Calculated properties

NaMoGa₂F₆ (space group Fm3̄m, No. 225)
functional: PBEsol+SOC
net magnetic moment μ: 0.30 μB per atom

TiVO4 (space group Pmc21), -0.75% biaxial strain in the (001) plane
functional: PBEsol+U
net magnetic moment μ: 0.17 μB per atom

Ta₃Nb₄Fe (space group P4/mmm, No. 123), AFM stacking of FM (100) layers
functional: DFT-PBEsol
net magnetic moment μ: 0.00 μB per atom

CsEuTe₂ (space group P6₃/mmc, No. 194), under uniaxial strain of +2.4% in the [0001] direction, other dimensions fixed
functional: v2-sregTM
net magnetic moment μ: 1.52 μB per atom

FePb₄ (space group P4/mcc, No. 124)
functional: rVV10
net magnetic moment μ: 0.41 μB per atom

Fe₈P₂Sb₅As (space group Cm, No. 8)
functional: DFT-PBEsol
remark: doubtful
net magnetic moment μ: 0.12 μB per atom

Y₂Ni₃MnGe₄ (space group P4̄m2, No. 115), -2.4% equibiaxial strain in (001)
functional: v2-sregTM
net magnetic moment μ: 0.30 μB per atom

CoAgCu₂ (space group P2/m, No. 10)
functional: DFT-PBEsol
net magnetic moment μ: 0.35 μB per atom

CrGa (space group Pm3̄m, No. 221)
functional: DFT-r2SCAN
net magnetic moment μ: 0.00 μB per atom

TaW₂Mo₃Co₇ (space group R3m, No. 160)
functional: DFT-PBEsol
net magnetic moment μ: 0.12 μB per atom

In₂PbFeCl₆ (space group R3̄, No. 148), uniaxially strained by -0.8% along [112̄0]
functional: MS-B86bl
net magnetic moment μ: 0.40 μB per atom

double perovskite Ba₂FeMoO₆, -2.4% equibiaxial strain in (110)
functional: rSCAN
net magnetic moment μ: 0.40 μB per atom
experiment: unstrained Ba2FeMoO6 (Fm-3m): saturation moment per atom 0.37 μB (polycrystal, 8 K, SQUID magnetometry)

CrIrPd₆ (space group P4/mmm, No. 123)
functional: optB86b-vdW
remark: doubtful
net magnetic moment μ: 0.24 μB per atom

WRuCoAl9 (space group R3)
functional: DFT (LDA)
net magnetic moment μ: 0.09 μB per atom

Fe₅GaGe₂ (space group I4/mmm, No. 139)
functional: DFT (LDA)
net magnetic moment μ: 0.36 μB per atom

UCoP2 (space group P4/nmm), +3% uniaxial strain along [001], other dimensions held
functional: MGGAC
remark: doubtful
net magnetic moment μ: 0.17 μB per atom

Ti₂RuFeO₆ (space group Cm, No. 8)
functional: LAK
net magnetic moment μ: 0.40 μB per atom

MnNiGe₄ (space group P4/mmm, No. 123)
functional: BEEF-vdW
net magnetic moment μ: 0.51 μB per atom

FeCo₄Ga₃ (space group R3̄m, No. 166), -1% equibiaxial strain in (0001)
functional: DFT-r2SCAN
net magnetic moment μ: 0.76 μB per atom

Li₂SrCrO₄ (space group I4̄2m, No. 121)
functional: AM05+U
net magnetic moment μ: 0.25 μB per atom

Cu₄FeSi₂S₇ (space group C2, No. 5)
functional: DFT-r2SCAN
remark: not the ground state
net magnetic moment μ: 0.29 μB per atom

UCoSn₅ (space group P4/mmm, No. 123)
functional: PBEsol+SOC
remark: doubtful
net magnetic moment μ: 0.00 μB per atom

Ruddlesden–Popper Sr3V2O7 (space group I4/mmm), at 3 GPa
functional: DFT-r2SCAN
net magnetic moment μ: 0.17 μB per atom

RhCo₆Pt (space group P4/mmm, No. 123)
functional: r²SCAN-L
net magnetic moment μ: 1.50 μB per atom

Fe₄Co₈Al₃Si (space group Pm3̄m, No. 221)
functional: DFT-r2SCAN
net magnetic moment μ: 1.31 μB per atom

PbMnWO6 (space group P312), spins parallel
functional: LDA+U
net magnetic moment μ: 0.33 μB per atom

Mn₄Co₃Pd (space group P4/mmm, No. 123)
functional: DFT (LDA)
remark: doubtful: it relaxed to a cell whose proportions differ from the given one's by over 8%
net magnetic moment μ: 1.82 μB per atom

V2Nb3MoC4 (space group P3m1)
functional: rMS-RPBEl
net magnetic moment μ: 0.06 μB per atom

SrNiO₂ (space group Cmcm, No. 63)
functional: mBEEF
net magnetic moment μ: 0.50 μB per atom

RuRhCo₆ (space group Pmm2, No. 25)
functional: DFT-r2SCAN
net magnetic moment μ: 1.43 μB per atom

URuSn₅ (space group P4/mmm, No. 123)
functional: DFT-PBEsol
net magnetic moment μ: 0.34 μB per atom

Co₁₀NiPtAl₄ (space group Imm2, No. 44), under uniaxial strain of -4.5% in the [100] direction, other dimensions fixed
functional: DFT-r2SCAN
remark: doubtful: the cells may be in different spin or electronic states, so their differences needn't come from the stated change
net magnetic moment μ: 0.90 μB per atom